Calculated properties

Task: estimate the DFT-LDA result for ordered Sn$_{0.5}$Ge$_{0.5}$S$_{0.25}$Te$_{0.5}$Se$_{0.25}$ (Pm).
Answer: average volume per atom 25.4 Å³ per atom

Task: estimate the PET-MAD-S 1.6 (machine-learned potential) result for Cs$_2$NaAsBr$_2$Cl$_4$ (I4/mmm).
Answer: average volume per atom 30.8 Å³ per atom

Q: What does HISS give for Zr3Pt4As4 (I-42m)?
A: The average volume per atom is 20.4 Å³ per atom.

Q: What does MS0 give for CsCuI2 (P4/nmm)?
A: The average volume per atom is 39.0 Å³ per atom.

Task: estimate the MACE-MPA-0+D3(BJ) (machine-learned potential) result for AsF$_4$ (P1) (pressure: 4.5 GPa).
Answer: average volume per atom 12.7 Å³ per atom

Measurements on Zn3As2O8 (P21/c) find a volume of 13.25 Å³/atom (diffraction).
Q: What does DFT (PBEsol) give for Zn$_3$As$_2$O$_8$ (P$\bar{1}$)?
A: The average volume per atom is 12.2 Å³ per atom.

Q: What does MACE-MPA-0 (machine-learned potential) give for Sr$_2$NbO$_4$ (I4/mmm)?
A: The average volume per atom is 15.0 Å³ per atom.

Q: What does PET-MAD-S 1.6 (machine-learned potential) give for Pb$_3$Ge$_5$ (Pmm2)?
A: The average volume per atom is 29.6 Å³ per atom.

Q: What does PET-OMat-S (machine-learned potential) give for wurtzite aluminium phosphide (P6$_3$mc) (-0.8% (0001) biaxial strain)?
A: The average volume per atom is 20.6 Å³ per atom.

Task: estimate the DFT (PBEsol) result for Zn$_2$VO$_4$ (C2/m).
Answer: average volume per atom 11.2 Å³ per atom

When ZrSiO4 (I41/a) at ambient pressure is measured, the volume is 10.09 Å³/atom (diffraction).
Task: estimate the DFT (r2SCAN) result for scheelite-type zirconium orthosilicate (pressure: 15 GPa).
Answer: average volume per atom 9.3 Å³ per atom

Q: What does hybrid DFT (HSE06) give for Zr2AlN3 (Immm)?
A: The average volume per atom is 10.8 Å³ per atom.

In experiments on ScSe (Fm-3m), the volume is 20.09 Å³/atom (diffraction).
Q: What does MS-PBEl give for scandium monoselenide (F$\bar{4}$3m)?
A: The average volume per atom is 28.1 Å³ per atom.

Task: estimate the DFT (r2SCAN) result for Ba$_3$Bi$_2$ (P$\bar{3}$m1).
Answer: average volume per atom 47.0 Å³ per atom

Q: What does SevenNet-0+D3(BJ) (machine-learned potential) give for HgHfCl6 (R-3)?
A: The average volume per atom is 25.4 Å³ per atom.

Q: What does EAM (force field) give for FePt$_2$Ni (P4/mmm) (-2.25% axial strain in the [001] direction)?
A: The average volume per atom is 12.7 Å³ per atom.

Task: estimate the hybrid DFT (HSE06) result for Zr$_4$HfRu (P4/mmm).
Answer: average volume per atom 21.1 Å³ per atom

In experiments on unstrained Zr3N4 (I-43d), the volume is 10.94 Å³/atom (diffraction).
Task: estimate the r2SCAN+D3(BJ) result for Th3P4-type zirconium(IV) nitride (+0.5% (110) biaxial strain).
Answer: average volume per atom 11.0 Å³ per atom

Task: estimate the MS2 result for Nb$_2$IrPd (P4/mmm).
Answer: average volume per atom 15.8 Å³ per atom

Q: What does DFT (r2SCAN) give for magnesium selenide (P4$_2$/mnm) (+0.8% (100) biaxial strain)?
A: The average volume per atom is 27.4 Å³ per atom.

Q: What does DFT (PBEsol) give for RbTaF$_3$ (Pm$\bar{3}$m) (remark: doubtful: the cells may be in different spin or electronic states, so their differences needn't come from the stated change)?
A: The average volume per atom is 15.7 Å³ per atom.

Q: What does TM give for PdIn2 (Fm-3m)?
A: The average volume per atom is 21.4 Å³ per atom.

Task: estimate the PET-OMAD-S (machine-learned potential) result for ordered In$_{0.25}$Al$_{0.75}$As$_{0.5}$Sb$_{0.5}$ (Pm).
Answer: average volume per atom 27.1 Å³ per atom

Task: estimate the DFT (r2SCAN) result for In$_2$GaSbAs$_2$ (I$\bar{4}$m2).
Answer: average volume per atom 28.6 Å³ per atom

Task: estimate the optB88-vdW result for SnPtS$_2$Te$_2$ (P2/m) (-3.6% axial strain in the [100] direction).
Answer: average volume per atom 26.0 Å³ per atom

Task: estimate the DFT (r2SCAN) result for AgInSn$_2$ (Pmm2).
Answer: average volume per atom 24.3 Å³ per atom

Q: What does PET-OMat-S (machine-learned potential) give for ordered ZnS$_{0.8}$Se$_{0.2}$ (R3m)?
A: The average volume per atom is 20.9 Å³ per atom.

Task: estimate the r2SCAN+SOC result for Zr$_3$HfCN$_3$ (Amm2).
Answer: average volume per atom 12.2 Å³ per atom

Task: estimate the PET-OMat-S (machine-learned potential) result for Sc2C (R-3m).
Answer: average volume per atom 17.8 Å³ per atom

Q: What does PET-OMAD-S+D3(BJ) (machine-learned potential) give for NaY2AgSe4 (P2/m) (at 3 GPa)?
A: The average volume per atom is 21.7 Å³ per atom.

Q: What does EAM (force field) give for L12 PtPd3 (Pm-3m) (-2% biaxial strain in the (001) plane)?
A: The average volume per atom is 14.5 Å³ per atom.

Task: estimate the DFT (r2SCAN) result for beta-ditantalum nitride.
Answer: average volume per atom 13.3 Å³ per atom